Computed values

Formula & Space group & Case & Method & Remark & Average volume per atom [A^3/atom] & experiment \\
\hline
Ga2CrSe4 & P-3m1 & - & r2SCAN+rVV10 & - & 23.5 & - \\
Cu3K3P2 & R-3m & at a pressure of 4 GPa & DFT (PBEsol) & - & 20.3 & Cu3K3P2 (R-3m) at ambient pressure: volume 23.53 Å³/atom (diffraction) \\
Al2InN3 & P-3m1 & at a pressure of 6 GPa & WC & - & 9.5 & - \\
Ni2W & Immm & -2% (001) biaxial strain & DFT (r2SCAN) & - & 11.8 & - \\
HfCuScS4 & Imma & - & DFT (r2SCAN) & - & 20.0 & - \\
SnSe2 & P21 & - & DFT-LDA & - & 29.8 & SnSe2 (P-3m1): volume 25.64 Å³/atom (diffraction) \\
Li2SiSe2S & Cc & - & SevenNet-l3i5 (machine-learned potential) & - & 22.4 & - \\
Au2Sc2C & R-3m & - & DFT (r2SCAN) & - & 17.2 & - \\
SnSe2O6 & P21/c & - & DFT (PBEsol) & - & 15.1 & - \\
ZnB2O4 & C2/c & - & SevenNet-l3i5 (machine-learned potential) & - & 8.7 & - \\
wurtzite AlSb & P63mc & +0.75% biaxial strain in the (0001) plane & PBEsol+D3 & - & 29.0 & unstrained AlSb (F-43m): volume 28.86 Å³/atom (diffraction) \\
AlGa3B3N7 & R3m & - & DFT (PBEsol) & - & 8.9 & - \\
Mo3TiSi2C6 & P3m1 & uniaxially strained by -1.5% along [0001] & HISS+SOC & - & 11.6 & - \\
Ti2N2S & I4/mmm & - & WC & - & 16.5 & - \\
SnNi & P63/mmc & - & optB88-vdW & - & 17.7 & volume 18.18 Å³/atom (diffraction) \\
MgB2SeS3 & Cm & +2.25% biaxial strain in the (100) plane & DFT-LDA & - & 17.5 & - \\
VTiGe & P4/nmm & - & SevenNet-0 (machine-learned potential) & - & 15.2 & - \\
ZrSSe & P63mc & - & rVV10 & - & 24.9 & - \\
PtPdCa2H8 & C2/m & - & PET-OMAD-S (machine-learned potential) & doubtful: it relaxed to a cell whose proportions differ from the given one's by over 8% & 10.4 & - \\
VB3 & R-3m & - & vdW-DF3-opt2 & - & 8.3 & - \\
MnWNbTa & Imm2 & - & hybrid DFT (HSE06) & - & 15.5 & - \\
Zn2Ag3CuY & Fmm2 & - & GAM & - & 18.8 & - \\
ZrAl2 & P6/mmm & -3% uniaxial strain along [1-100] & HSEsol & - & 17.4 & - \\
Na2LiN9 & C2/m & - & PBEsol+D3(BJ)-ATM & - & 12.6 & - \\
Ga2Cs2As2O & C2/m & - & DFT (PBEsol) & - & 25.8 & - \\
GaAlTa8Ge2 & P422 & +1.2% (001) biaxial strain & HISS+SOC & - & 16.9 & - \\
ZnGaIrCa & R3m & - & DFT (r2SCAN) & - & 20.7 & - \\
WTa2Zr & P4/mmm & - & vdW-DF-cx & - & 18.3 & - \\
orthorhombic KCN & Pmmn & - & DFT-LDA & - & 20.3 & - \\
Ti3S2Te4 & P3m1 & at a pressure of 6 GPa & BEEF-vdW & - & 22.2 & - \\
CuSrBaO2Se & I4/mmm & - & hybrid DFT (HSE06) & - & 19.0 & - \\
Ir3CuAl4 & P4/mmm & - & DFT (r2SCAN) & - & 13.3 & - \\